Computed values

At the HSE06 level, the (010) surface of ZrPdSn (Pnma) (9.0 Å film) shows a computed band gap of 0.00 eV.
At the LDA level, a molybdenum-on-hafnium substitution in AlB2-type HfB2 (site fraction 1/8) shows a density of states within about 0.4 eV of the Fermi level of 0.169 states/eV per atom.
At the r²SCAN level, a film, in (110) orientation, of Ba3Ca (thickness ~14 Å, Eu replacing the outermost Ba atoms) shows a magnetic moment of 2.88 μB per atom.
At the r2SCAN+SOC level, a cadmium-on-niobium substitution in Nb2C (P-3m1) (site fraction 1/18) shows a substitution energy of 2.85 eV.
At the r²SCAN level, the CoCuO3(11-20) surface (R-3) (9.7-Å-thick slab) (remark: doubtful) shows a work function of 6.18 eV.
At the PBEsol level, MoWPd4 (Pmmn) shows a density of states within about 0.4 eV of the Fermi level of 0.601 states/eV per atom.
At the PBEsol level, the (001) surface of LiYF4 (I41/a) (5.3 Å film) shows a surface energy of 0.69 J/m².
According to HSE06, the CrMnAl2(110) surface (P4mm) (10.2-Å-thick slab) has a work function of 4.66 eV.
According to rev-vdW-DF2, TaMoN (P4/nmm) has a density of states within about 0.4 eV of the Fermi level of 0.286 states/eV per atom.
According to r²SCAN, the (001) surface of Mn2Ni4Zn3 (C2/m) (22.1 Å film) has a magnetic moment of 0.94 μB per atom.
According to r2SCAN+D3(BJ), alpha-TiCl3 (remark: doubtful: the run may have ended in a false, metastable or unconverged electronic or spin state) has a computed band gap of 0.00 eV.
At the r2SCAN+SOC level, Sc4ZrRu5 (P4/mmm) (remark: doubtful: it includes the strain energy of another functional's geometry) shows a formation energy of -0.63 eV per atom.
At the PBEsol level, RbGaP (C2/m) shows a lowest optical phonon at the zone centre (negative if imaginary) of 65.35 cm⁻¹.
At the GAM level, the (001) surface of Zr3CoSi2 (Pnma) (10.3 Å film) shows a density of states within about 0.2 eV of the Fermi level of 0.887 states/eV per atom.
At the MACE-MPA-0 (machine-learned potential) level, In substituting for Ti in L12 TiPt3 (Pm-3m) (1 in 8) shows a substitution energy of 1.45 eV.
At the r²SCAN level, a gallium-on-platinum substitution in L12 Pt3Ag (with 16.7% gallium) shows a mean distance from the doped site to its 12 nearest neighbours of 2.801 Å and a change in volume per atom of -0.687 %.
At the HSE06 level, a magnesium-on-gallium substitution (site 2 of 3) in In2Ga3P3As2 (Cm) (site fraction 1/9) (remark: doubtful) shows a substitution energy of 0.46 eV.
At the r²SCAN level, Ir substituting for Al in C11b Cr2Al (I4/mmm) (1 in 9) shows a substitution energy of 0.31 eV.
According to HSE06, a film, in (100) orientation, of NbPd8 (approximately 8 Å thick, {110} in cubic notation, with nickel replacing the outermost palladium) has a computed band gap of 0.00 eV.
At the HSE06 level, Ga substituting for Ge in Ru4GeSi3 (P4/mmm) (1 in 4) shows a density of states within about 0.4 eV of the Fermi level of 0.124 states/eV per atom.
According to PBEsol+DMFT, tetragonal rutile VO2 has a largest lasting moment of a d shell in the paramagnet of 0.651 μB, a largest instantaneous moment of a d shell of 1.574 μB and a mass enhancement of the quasiparticles of 2.016.
At the r2SCAN+rVV10 level, a neutral Fe vacancy (site 5 of 5) in Fe14AlSi (P4/mmm) (32-atom cell, from the pure elements) (remark: doubtful: it includes the strain energy of another functional's geometry) shows a formation energy of 2.01 eV.
According to PBEsol, the NbVMn2(110) surface (P4/mmm) (4.1-Å-thick slab) (remark: doubtful) has a work function of 4.47 eV.
According to PBEsol, neutral phosphorus on the antimony site (next to 3 Al and 1 In) in In2Al5P4Sb3 (Cm) (70-site supercell, all Δμ = 0 relative to the elemental phases) has a formation energy of -0.76 eV.
According to r2SCAN+SOC, neutral boron at an interstitial site in RuRh2Al3 (P4/mmm) (24-site supercell, all Δμ = 0 relative to the elemental phases) has a formation energy of 2.27 eV.
At the DD-PBE0 level, BiGaTeO6 (P312) shows a computed widest gap near the Fermi level of 3.990 eV and a computed gap between filled and empty levels of 3.990 eV. Experiment gives it a band gap of 3.49 eV (298 K, UV-vis diffuse reflectance).
At the r2SCAN+D3(BJ) level, the CdGeN2(110) surface (I-42d) (3.5-Å-thick slab) shows a surface energy of 1.64 J/m².
According to PBEsol+D3(BJ), a neutral selenium vacancy (site 2 of 3) in a sheet of In4S2Se3Te (20-atom simulation cell) (remark: doubtful) has an electron affinity of 5.34 eV.
At the r²SCAN level, a (001) film of NiPt (about 8 Å thick, with Ru for the outermost Ni) shows a computed band gap of 0.00 eV.
At the PBEsol level, neutral tantalum on the molybdenum site (next to 4 Mo and 4 Ta) in Ta2Mo3 (R-3m) (35-atom simulation cell) shows a density of states within about 0.4 eV of the Fermi level of 0.525 states/eV per atom.
At the HISS level, GeSiS3 (P21/c) shows a computed smallest direct gap of 3.210 eV.
At the PET-OMat-S (machine-learned potential) level, Nb2FeGa3 (P63/mmc) shows a formation energy of -0.27 eV per atom.